CaSnO3 (space group R-3), at 3 GPa by PBEsol -> cell volume per atom 13.1 Å³/atom; vs experiment: CaSnO3 (R-3) at ambient pressure: volume = 13.29 Å³/atom (diffraction)
monoclinic ZrTi<sub>6</sub>PtSi<sub>8</sub> (space group Pm, No. 6), 7.5 GPa by TPSS -> calculated E<sub>g</sub> 0.00 eV
Fe4ErC4 (space group P42/nmc) by PBE -> formation enthalpy 0.11 eV atom⁻¹
TaW2MoS8 (space group Pmm2), +2.4% uniaxial strain along [100] by r²SCAN -> electronic DOS in a window of about ±0.4 eV centered on the Fermi energy 0.212 states/eV per atom
orthorhombic AsCoO<sub>2</sub>S (space group Pmm2, No. 25), 4.5 GPa by LDA -> maximum site-projected spin moment 1.722 Bohr magnetons
tetragonal Pb<sub>5</sub>STe<sub>4</sub> (space group I4/mmm, No. 139), under biaxial strain of +1% in the (001) plane by GFN1-xTB (tight binding) -> cell volume per atom 29.3 Å³/atom
orthorhombic PbSnSSe (space group Amm2, No. 38), -3% uniaxial strain parallel to [100] by GLLB-SC -> CBM effective mass 0.22 m₀
Ni2GaAs (space group Pmc21), -1% biaxial strain in the (001) plane by RPBE -> electronic DOS in a window of about ±0.2 eV centered on the Fermi energy 0.337 states/eV per atom
ilmenite-type sodium niobate by PBEsol -> calculated density 4.269 g/cm^3, average nearest-neighbor distance ⟨d<sub>NN</sub>⟩ 1.976 Å, a-axis length 5.320 Å, unit cell dimension c 15.60 Å, minimum Nb–neighbor distance d<sub>min</sub> 1.881 Å; vs experiment: a = 5.335, c = 15.611 Å (powder, Powder X-ray Rietveld refinement); NaNbO3 (orthorhombic, Pbcm): density = 4.55 g/cm³
tetragonal Ca<sub>2</sub>FeNbO<sub>6</sub> (space group P4/mmm, No. 123) by PBEsol -> electronic DOS in a window of about ±0.2 eV centered on the Fermi energy 0.292 states/eV per atom, spin polarization around the Fermi energy -56.10 %, maximum site-projected spin moment 2.290 Bohr magnetons
hexagonal SnGe (space group P6<sub>3</sub>mc, No. 186) by r²SCAN -> Hill shear modulus 36.00 GPa, aggregate Young's modulus Y (VRH) 88.86 GPa, energy relative to the P-3m1 phase -101.2 meV per atom, ν<sub>VRH</sub> 0.234, Vickers hardness (empirical model) 5.435 GPa, polycrystalline longitudinal sound velocity 4.333 km s⁻¹
CrAsSe<sub>4</sub>, 2D sheet by PBEsol -> electronic DOS in a window of about ±0.2 eV centered on the Fermi energy 0.478 states/eV per atom, spin polarization around the Fermi energy 27.89 %, maximum site-projected spin moment 2.353 Bohr magnetons
tetragonal MnCo<sub>7</sub> (space group P4/mmm, No. 123), under biaxial strain of +3% in the (001) plane by PBEsol -> out-of-plane strain normal to (001) -4.099 %
trigonal Al<sub>2</sub>GaNP<sub>2</sub> (space group P3m1, No. 156) by PET-OMAD-S+D3(BJ) (machine-learned potential) (remark: without LO-TO splitting) -> maximum zone-center phonon frequency (no LO-TO splitting) 687 cm⁻¹
hexagonal HfTiC<sub>2</sub> (space group P-6m2, No. 187) by PBEsol -> compression modulus 254 GPa
TiO2(B) (space group C2/m), -2% biaxial strain in the (001) plane by SevenNet-0 (machine-learned potential) -> cell volume per atom 12.0 Å³/atom; vs experiment: unstrained TiO2 (P42/mnm): volume = 10.41 Å³/atom (diffraction)